{"compound": "AlMnPd6 intermetallic", "space_group": "P4/mmm", "method": "OFR2", "net magnetic moment [μB per atom]": 0.53}
{"compound": "Lu4AuCu2Ga", "space_group": "R-3m", "system": "on the lattice of Sc4AuCu2Ga", "method": "DFT (r2SCAN)", "elastic constant C33 [GPa]": 236.5, "elastic constant C44 [GPa]": 45.72, "Poisson's ratio (Hill average)": 0.340, "longitudinal speed of sound in a polycrystal [km/s]": 4.065, "transverse speed of sound in a polycrystal [km/s]": 2.001, "elastic Debye temperature [K]": 255.0}
{"compound": "beryllium cadmium telluride BeCd5Te6", "space_group": "P3m1", "method": "TASK", "mean electron effective mass [electron masses]": 0.16}
{"compound": "Mo10CuNiAl4", "space_group": "I-42m", "method": "N12", "density of states within about 0.4 eV of the Fermi level [states/eV per atom]": 0.662}
{"compound": "wurtzite InSb", "method": "DFT (PBEsol)", "volume [Å³ per atom]": 34.6, "experimental value": "InSb (F-43m): volume = 33.98 Å³/atom (diffraction)"}
{"compound": "FeO6Pb2Sb", "space_group": "Fm-3m", "method": "LDA+U", "remark": "not the ground state", "largest spin moment on one atom [μB]": 4.172}
{"compound": "lanthanum iron zinc antimonide La2Fe3ZnSb4", "space_group": "P-4m2", "method": "MACE-MPA-0 (machine-learned potential)", "volume [Å³ per atom]": 21.5}
{"compound": "CuFSSr", "space_group": "P4/nmm", "system": "uniaxially strained by -1.2% along [001]", "method": "hybrid DFT (HSE06)", "computed band gap [eV]": 2.87, "experimental value": "unstrained CuFSSr (P4/nmm): band gap = 3.1 eV"}
{"compound": "CaLaIrZn intermetallic", "space_group": "Amm2", "method": "HSEsol+SOC", "computed band gap [eV]": 0.00}
{"compound": "C8H10N2O6", "space_group": "P1", "system": "at 1.5 gigapascals", "method": "evGW0@r2SCAN", "computed band gap [eV]": 6.22}
{"compound": "Nb5W2 intermetallic", "space_group": "R-3m", "method": "RPA@r2SCAN", "formation energy [eV per atom]": -0.02}
{"compound": "Sc2MnIr3", "space_group": "P-3m1", "method": "SCAN", "density of states within about 0.2 eV of the Fermi level [states/eV per atom]": 0.350, "spin polarisation near the Fermi level [%]": 44.80, "largest spin moment on one atom [μB]": 3.995}
{"compound": "niobium ruthenium iridium oxide Nb2RuIrO8", "space_group": "Imm2", "system": "+0.5% (001) biaxial strain", "method": "hybrid DFT (HSE06)", "largest spin moment on one atom [μB]": 0.809}
{"compound": "FeCo4Ni2 intermetallic", "space_group": "R3m", "system": "-1.5% (0001) biaxial strain", "method": "PBEsol+DMFT", "largest lasting moment of a d shell in the paramagnet [μB]": 1.139, "largest instantaneous moment of a d shell [μB]": 2.122, "mass enhancement of the quasiparticles": 2.096}
{"compound": "A-type O3Y2", "system": "uniaxially strained by -3.6% along [1-100], zero transverse strain", "method": "PBEsol0", "computed band gap [eV]": 6.56, "experimental value": "unstrained O3Y2 (Ia-3): band gap = 5.6 eV (approximate)"}
{"compound": "KAgO2", "space_group": "Cmcm", "method": "CAM-B3LYP", "computed smallest direct gap [eV]": 6.285}
{"compound": "yttrium scandium copper oxide YScCu2O4", "space_group": "P-3m1", "system": "-3.6% (0001) biaxial strain", "method": "mBJ", "mean electron effective mass [electron masses]": 1.19}
{"compound": "ferroelectric LiTaO3", "space_group": "R3c", "method": "G0W0+BSE", "binding energy of the lowest direct exciton [eV]": 0.528, "refractive index at 589 nm with excitons": 2.287, "experimental value": "refractive index = 2.1652 (single crystal, at 700 nm)"}
{"compound": "Fe2Co2Al3Si", "space_group": "P4/mmm", "system": "P4/mmm order with 25% unlike pairs", "method": "DFT (PBEsol)", "formation energy [eV per atom]": -0.57}
{"compound": "potassium bismuth hafnium oxide KBiHf2O6", "space_group": "R3", "method": "hybrid DFT (HSE06)", "volume [Å³ per atom]": 14.0}
{"compound": "MgHg3S3Te", "space_group": "P3m1", "method": "PET-OMat-S (machine-learned potential)", "formation energy [eV per atom]": -0.40}
{"compound": "Ti2Nb2Cu3 intermetallic", "space_group": "P3m1", "method": "PET-MAD-S 1.6 (machine-learned potential)", "elastic constant C44 [GPa]": 65.41, "Poisson's ratio (Hill average)": 0.287, "longitudinal speed of sound in a polycrystal [km/s]": 5.686, "transverse speed of sound in a polycrystal [km/s]": 3.107, "elastic Debye temperature [K]": 420.8}
{"compound": "scheelite LuNbO4", "system": "+2.4% biaxial (001) strain at constant perpendicular cell length", "method": "DFT (r2SCAN)", "remark": "doubtful: two programs disagree under PBEsol", "energy relative to the unstrained cell [meV/atom]": 15.14}
{"compound": "CsCl-type InLa", "space_group": "Pm-3m", "method": "rVV10", "density of states within about 0.2 eV of the Fermi level [states/eV per atom]": 0.614, "mean Fermi velocity [10⁵ m/s]": 3.288, "shear modulus (Hill average) [GPa]": 20.57, "Young's modulus (Hill average) [GPa]": 54.36, "elastic constant C11 [GPa]": 61.81, "elastic constant C12 [GPa]": 45.11}